Calculations on InAl3As2Sb2 (R3m) (-3% biaxial strain in the (0001) plane) with r2SCAN yield a volume per atom of 26 Å^3/atom.
With HSE06, we obtain for orthorhombic TaMo3Ni2 (Fmm2, no. 42) a volume per atom of 14 Å^3/atom.
With LDA, we obtain for triclinic CuAgCdGeS2Te2 (P1, no. 1) a volume per atom of 24 Å^3/atom.
With rVV10, we obtain for monoclinic Zr3S2Se2Te2 (C2/m, no. 12) a volume per atom of 27 Å^3/atom.
Calculations on monoclinic BaTi2O5 (C2, no. 5) with MACE-MPA-0 (machine-learned potential) yield a volume per atom of 13 Å^3/atom. Experimentally, BaTi2O5 (C2) has a volume of 12.70 Å³/atom (293 K, diffraction).
Calculations on SrO2 (C2/c) with SCAN yield a volume per atom of 15 Å^3/atom. Measurements on SrO2 (I4/mmm) find a volume of 13.76 Å³/atom (diffraction).
Calculations on cubic VFe3 (Pm-3m, no. 221) (ε_[111] = +1%, uniaxial) with PBEsol (remark: doubtful) yield a volume per atom of 11 Å^3/atom.
Calculations on monoclinic ordered InSb0.75P0.25 (Cm, no. 8) with SevenNet-l3i5 (machine-learned potential) yield a volume per atom of 34 Å^3/atom.
Calculations on monoclinic Hg6Se4TeS (Cm, no. 8) with r2SCAN yield a volume per atom of 30 Å^3/atom.
With r2SCAN+D3(BJ), we obtain for 3R-MoSe2 (R3m) (+1% uniaxial strain along [1-100]) a volume per atom of 21 Å^3/atom.
With r2SCAN, we obtain for ScSb2Se4Br (C2/m) a volume per atom of 28 Å^3/atom.
With PBEsol, we obtain for AlBP2 (R3m) (at 1.5 GPa) a volume per atom of 16 Å^3/atom.
With PET-OMat-S+D3(BJ) (machine-learned potential), we obtain for tetragonal CsMgP (P4/nmm, no. 129) a volume per atom of 28 Å^3/atom.
Calculations on monoclinic Cd3Zn3S2Te4 (Cm, no. 8) ((001) biaxial strain, ε = +0.5%) with HSE06 yield a volume per atom of 29 Å^3/atom.
With BEEF-vdW, we obtain for AgCu5 (Pmmm) a volume per atom of 13 Å^3/atom.
With BLYP, we obtain for Pb2Zn2SeSTe2 (Pm) a volume per atom of 32 Å^3/atom.
With PET-OMat-S (machine-learned potential), we obtain for tetragonal Bi2O2Se (I4/mmm, no. 139) (ε_[100] = +1%, uniaxial) a volume per atom of 19 Å^3/atom. Experimentally, unstrained Bi2O2Se (I4/mmm) has a volume of 18.49 Å³/atom (diffraction).
Calculations on orthorhombic HfZr2Pt3In3 (Amm2, no. 38) with PBEsol yield a volume per atom of 19 Å^3/atom.
Calculations on ZrMoN2 (P-6) with r2SCAN+SOC yield a volume per atom of 12 Å^3/atom.
Calculations on monoclinic In2Ga2SSe3 (Cm, no. 8) with PET-OMat-S+D3(BJ) (machine-learned potential) yield a volume per atom of 26 Å^3/atom.
Calculations on L12 TiRh3 with HSE06 yield a volume per atom of 14 Å^3/atom. Experimentally, it has a volume of 13.96 Å³/atom (diffraction).
With SCAN, we obtain for tetragonal SrLiN (I4mm, no. 107) a volume per atom of 16 Å^3/atom.
Calculations on CoAuIn3 (P3m1) with optB86b-vdW yield a volume per atom of 20 Å^3/atom.
Calculations on BaTa2As2O11 (R-3m) with MS0 yield a volume per atom of 16 Å^3/atom.
With r2SCAN+D3(BJ), we obtain for BaPtTeO6 (P312) a volume per atom of 15 Å^3/atom.
With LDA, we obtain for tetragonal PTe (I4/mmm, no. 139) a volume per atom of 25 Å^3/atom.
Calculations on orthorhombic InS (Pnnm, no. 58) ((010) biaxial strain, ε = -4.5%) with PET-MAD-S 1.6 (machine-learned potential) yield a volume per atom of 23 Å^3/atom. Measurements on unstrained InS (Pnnm) find a volume of 23.29 Å³/atom (diffraction).
With HSE12s, we obtain for rhombohedral Hf2PdAl3 (R-3m, no. 166) a volume per atom of 17 Å^3/atom.
Calculations on triclinic In5SnSb3Te (P1, no. 1) with BEEF-vdW yield a volume per atom of 38 Å^3/atom.
Calculations on monoclinic AuAsTe4 (C2/m, no. 12) (ε_[100] = +0.75%, uniaxial) with HSE06 yield a volume per atom of 26 Å^3/atom.
With MS2, we obtain for cubic NbNi3 (Pm-3m, no. 221) a volume per atom of 12 Å^3/atom. In experiments on NbNi3 (Pmmn), the volume is 12.32 Å³/atom (diffraction).
Calculations on hexagonal VFeSb (P63/mmc, no. 194) with OFR2 (remark: doubtful) yield a volume per atom of 14 Å^3/atom.